formula  space group  method  result  lab value
CaTa3S6  P63/mcm, No. 193  DFT-r2SCAN  calcium electric field gradient (Vzz) -2.80 ×10²¹ V/m²; ηQ(Ca) 0.00; abs(CQ) for Ca 2.76 MHz; highest zero-field quadrupole resonance frequency of the Ca nuclei 0.591 MHz; sulfur electric field gradient (Vzz) -2.00 ×10²¹ V/m²; ηQ(S) 0.42  -
C12H26Cl2N2O2  P-1, No. 2  r2SCAN+rVV10  cell volume per atom 8.1 Å3/atom  volume = 8.47 Å³/atom (173 K, diffraction)
HfZrBiAs  P-6m2, No. 187  DFT-r2SCAN  hafnium 5d occupation number per atom 3.1; normalized first moment of the occupied Hf 5d projected density of states about EF -2.86 eV; zirconium 4d occupation number per atom 3.2; normalized first moment of the occupied Zr 4d projected density of states about EF -2.53 eV; bismuth 6s occupation number per atom 1.6; normalized first moment of the occupied Bi 6s projected density of states about EF -11.33 eV  -
Sc10C3Sb4  I4/mmm, No. 139  DFT-r2SCAN  density of states at the Fermi energy 0.71 per eV per atom  -